Simulation summary

r2SCAN gives silver thiophosphate (Ag3PS4) (space group Pmn21) a theoretical least direct gap of 1.52 eV. Measurements on it find an optical gap of 2.43 eV (at room temperature, by diffuse reflectance).
r2SCAN+rVV10 gives Ca2GeBr6 (space group P-31m) a theoretical least direct gap of 3.68 eV.
r2SCAN+rVV10 predicts that Nb3TeI3Cl4 (space group P3m1) has a theoretical least direct gap of 0.96 eV and a theoretical band gap with spin-orbit coupling of 0.91 eV.
r2SCAN gives Bi2O2(SeO4) (space group Ccce) a theoretical least direct gap of 2.77 eV and a theoretical band gap with spin-orbit coupling of 2.26 eV.
r2SCAN+rVV10 predicts that silver dicyanamide (AgC2N3) (space group P3121) has a theoretical least direct gap of 3.48 eV.
r2SCAN+rVV10 gives InTe (space group C2/m) a theoretical least direct gap of 1.07 eV and a theoretical band gap with spin-orbit coupling of 1.00 eV. Experiment gives InTe (I4/mcm) a band gap of 0.22 eV (polycrystal, optical absorption). Experiment gives InTe (tetragonal TlSe-type, I4/mcm) a band gap of 0.4 eV (77 K, scanning tunnelling spectroscopy).
r2SCAN+rVV10 predicts that BiAsS3 (space group Pnma) has a theoretical least direct gap of 1.09 eV and a theoretical band gap with spin-orbit coupling of 0.90 eV.
r2SCAN+rVV10 predicts that BiPaS4 (space group C2/m) has a theoretical least direct gap of 1.79 eV and a theoretical band gap with spin-orbit coupling of 1.45 eV.
r2SCAN+U predicts that Magnéli phase tetravanadium heptoxide has a theoretical least direct gap of 0.40 eV. In the lab, V4O7 (P-1) shows a band gap of 0.15 eV.
r2SCAN+rVV10 gives Ga2NpF6 (space group P-3m1) a theoretical least direct gap of 1.07 eV.
r2SCAN predicts that AlSiP3 (space group Pnma) has a theoretical least direct gap of 1.51 eV.
r2SCAN+rVV10 gives CoTeCl (space group C2/m) a theoretical least direct gap of 1.01 eV and a theoretical band gap with spin-orbit coupling of 0.93 eV.
r2SCAN predicts that GaAl2P3 (space group Cc) has a theoretical least direct gap of 2.25 eV.